Calculated properties

Q: What does MACE-MPA-0 (machine-learned potential) give for monoclinic In4AlP3SbAs [Cm, monoclinic]?
A: The volume per atom is 27.5 Å³ per atom.

Q: What does PBEsol give for ZnSe [C222]?
A: The volume per atom is 20.1 Å³ per atom.
Experimentally, ZnSe (F-43m) has a volume of 22.55 Å³/atom (diffraction).